* NaPSeTe [P3m1], at 1.5 GPa: HSE06@PBE theoretical energy gap 0.25 eV
* Hf2SnN4 [#74]: PET-MAD-S 1.6 (machine-learned potential) (remark: without LO-TO splitting) top zone-centre optical mode 822 cm⁻¹
* Ti3Se2Te4 [#156], +3% uniaxial strain along [11-20]: PBE+D3(BJ) mean atomic volume 24.0 Å^3/atom
* InScN2 [#8]: PET-OMAD-S (machine-learned potential) mean atomic volume 11.9 Å^3/atom
* NbReS4 [P-6m2], at 2 GPa: r²SCAN density of states within about 0.2 eV of the Fermi energy 0.709 states/eV per atom
* tetragonal rutile SnO2: GGA-PBE (remark: without LO-TO splitting) top zone-centre optical mode 684 cm⁻¹ [expt.: highest zone-centre phonon = 779.2 cm⁻¹ (rutile, powder, Raman)]
* elpasolite Cs2NaBiF6 [Fm-3m]: PET-OMat-S (machine-learned potential) mean atomic volume 20.3 Å^3/atom [expt.: volume = 19.40 Å³/atom (diffraction)]
* NiFe [Pm-3m]: GGA-PBEsol density of states within about 0.2 eV of the Fermi energy 1.539 states/eV per atom, average band velocity magnitude at E_F 2.617 10⁵ m/s, spin polarisation of the electronic states near the Fermi level -79.04 %, maximum local spin moment 2.639 μB [expt.: NiFe (alloy, Fm-3m): ordered moment = 2.6 μB (for Fe, neutron diffuse scattering)]
* FeGeSi [#46], spins alternating (001) planes: GGA-PBEsol lattice constant a 4.793 Å, b-axis lattice constant 5.685 Å, lattice constant c 5.677 Å, calculated density 6.723 g/cm³, average nearest-neighbor distance 2.427 Å
* PtNi3GeSi3 [Pm], +2% uniaxial strain along [100]: r²SCAN mean atomic volume 13.2 Å^3/atom
* Mo3WN4 [#42]: PET-MAD-S 1.6 (machine-learned potential) isotropic shear modulus μ (Hill approximation) 116.7 GPa, Hill Young's modulus E_H 308.8 GPa
* cubic ZrOS: r²SCAN isotropic Poisson ratio (VRH) 0.320, longitudinal wave velocity of the polycrystalline aggregate 6.687 km/s, aggregate shear-wave velocity V_S 3.441 km/s, Debye temperature from elastic constants 458.9 K
* orthorhombic CrTmO3: PBE+U formation enthalpy -3.25 eV per atom
* TiHfN2 [#123], -0.8% uniaxial strain along [110]: GGA-PBEsol lattice constant a 3.083 Å, lattice constant c 4.371 Å, calculated density 10.17 g/cm³, average nearest-neighbor distance 2.170 Å, shortest N nearest-neighbour distance 2.170 Å, longest N–neighbour distance in the first coordination sphere 2.190 Å
* Mo3W [#51], +3.6% uniaxial strain along [001], other dimensions held: EAM (force field) ΔE vs. the undeformed cell 27.34 meV/atom, uniaxial stress (+ tensile, − compressive) 15.00 GPa
* PbRbI2Br [#123], at 4 GPa: PET-OMAD-S (machine-learned potential) mean atomic volume 39.1 Å^3/atom
* Fe4Mg7Li5 [#160]: GGA-PBE mean atomic volume 17.1 Å^3/atom
* RhTa2 [#140]: PET-OMAD-S (machine-learned potential) formation enthalpy -0.30 eV per atom
* Ga2MnTi [#65]: GGA-PBEsol longest Ga–neighbour distance in the first coordination sphere 2.768 Å
* Ga2InSb3 [#119]: DFT-LDA (remark: doubtful) isotropic shear modulus μ (Hill approximation) 27.76 GPa, Hill Young's modulus E_H 70.74 GPa, stiffness matrix element C11 92.66 GPa, stiffness matrix element C12 24.42 GPa, stiffness matrix element C13 38.75 GPa, stiffness matrix element C33 80.01 GPa
* PtGe3Se3Te [#123], -1% uniaxial strain along [110]: GGA-PBEsol mean atomic volume 20.8 Å^3/atom
* Sc3B5N8 [P3m1]: PBE+D3(BJ) density of states within about 0.4 eV of the Fermi energy 0.266 states/eV per atom
* TaBiBa2O6 [#225]: DFT-LDA electron band mass 0.74 m_0
* TiSe [Pnma]: DFT-LDA theoretical energy gap 0.00 eV
* Mg2SnGeO6 [R3], +0.8% uniaxial strain along [1-100]: GGA-PBEsol ΔE vs. the undeformed cell 0.467 meV/atom, uniaxial stress (+ tensile, − compressive) 1.986 GPa
* MnP-type NiSi, -1% uniaxial strain along [001]: GGA-PBE density of states within about 0.2 eV of the Fermi energy 0.276 states/eV per atom, ΔE vs. the undeformed cell 0.513 meV/atom, uniaxial stress (+ tensile, − compressive) -1.413 GPa
* VAgF5 [#62]: PBE+U mean atomic volume 16.2 Å^3/atom
* WV3S8 [#44], on the lattice of Mo3WS8: PBE+D3(BJ) density of states within about 0.4 eV of the Fermi energy 0.472 states/eV per atom, spin polarisation of the electronic states near the Fermi level -13.60 %, maximum local spin moment 0.790 μB
* AlMg5Li6 [#156]: GGA-PBE density of states within about 0.4 eV of the Fermi energy 0.350 states/eV per atom
* Sn2Cu3Ag3 [#6]: PET-MAD-S 1.6 (machine-learned potential) formation enthalpy 0.09 eV per atom
* Na6S2HCl [#5]: PBE+D4 electron band mass 0.50 m_0
* Ga8Se7S [#156], -1% biaxial strain in the (0001) plane: PBE+D3(BJ) ΔE vs. the undeformed cell 1.923 meV/atom, mean in-plane stress σ_∥ (positive = tensile) -1.181 GPa